GeS2 [Fdd2], (010) surface, 20.7-Å-thick slab by HSE06 => calculated direct band gap 2.745 eV
Mo2Se3Te [C2/m], two-dimensional (2D) nanosheet, 2L by HSE06+D3 => calculated direct band gap 1.803 eV [lab value: Mo2Se3Te (alloy, P63/mmc): optical gap 1.42 eV (1 layer, photoluminescence peak)]
Sr4SbBr5 [C2/m], (100) surface, 9.2-Å-thick slab by r2SCAN => calculated direct band gap 1.948 eV
CdC4N2H4Cl2 [C2/m], (100) surface, 17.3 Å film by LDA => calculated direct band gap 2.395 eV
In2SSe2 [C2/m] by HSE06+D3(BJ) => calculated direct band gap 2.161 eV
CuBiS2 [Fdd2], (100) surface, 7.6-Å-thick slab by HSEsol => calculated direct band gap 1.932 eV [lab value: bulk CuBiS2 (Pnma): band gap 1.65 eV]
Pb4SSeTe2 [Cm], (010) surface, 8.8-Å-thick slab by sX-LDA => calculated direct band gap 1.218 eV
Cd2Hg2STe3 [R3m], (11-20) surface, 6.7 Å film by HSEsol => calculated direct band gap 1.654 eV
In2AlAs3 [C2221], (110) surface, 5.6-Å-thick slab by PBEsol (remark: doubtful: the cells may differ in a second way, such as a distortion that only some of them made, so their differences needn't come from the stated change) => calculated direct band gap 0.815 eV
CsScS2 [R3m], (11-20) surface, 9.6-Å-thick slab by HISS => calculated direct band gap 3.353 eV
Ca3VN3 [Cmcm] by LDA => calculated direct band gap 0.985 eV
Zr2N2S [P-3m1], (11-20) surface, 5.4 Å film by HSE03 => calculated direct band gap 1.499 eV
SbSe2 [C2/m], two-dimensional (2D) nanosheet, 1-layer by LDA => calculated direct band gap 1.421 eV
Ga2SeS [R3m] by rev-vdW-DF2 => calculated direct band gap 1.028 eV
WSSe [Pm] by HISS => calculated direct band gap 2.079 eV, hole effective mass (harmonic mean over directions) 0.651 m_0 [lab value: WSSe (alloy, P63/mmc): optical gap 1.77 eV (1 layer, micro-photoluminescence peak)]
Ag2SiSeTe2 [Cmc21], (010) surface, 3.7-Å-thick slab by LDA => calculated direct band gap 1.652 eV
Pb2Sn4S3Se3 [P-3m1], (10-10) surface, 3.6-Å-thick slab by HSE06 => calculated direct band gap 1.147 eV
CsK2At3 [P-3m1], (10-10) surface, 18.1-Å-thick slab by r²SCAN+rVV10 => calculated direct band gap 2.652 eV
KPbF2Br [Cmcm], (100) surface, 5.9-Å-thick slab by HSE06 => calculated direct band gap 4.922 eV
CdHg2ZnS4 [P3m1] by HSEsol => calculated direct band gap 1.034 eV
NaO [P63/mmc], (11-20) surface, 9.2-Å-thick slab by HSE06 => calculated direct band gap 3.046 eV
orthorhombic CsO4I [Pnma], (001) surface, 7.2 Å film by HSE06 => calculated direct band gap 4.972 eV
AgC4N3 [Ima2], two-dimensional (2D) nanosheet, 2L by HSE06+D3(BJ) => calculated direct band gap 4.542 eV, hole effective mass (harmonic mean over directions) 4.264 m_0
ZnMoN2 [P63/mmc], (11-20) surface, 4.3-Å-thick slab by HISS => calculated direct band gap 1.185 eV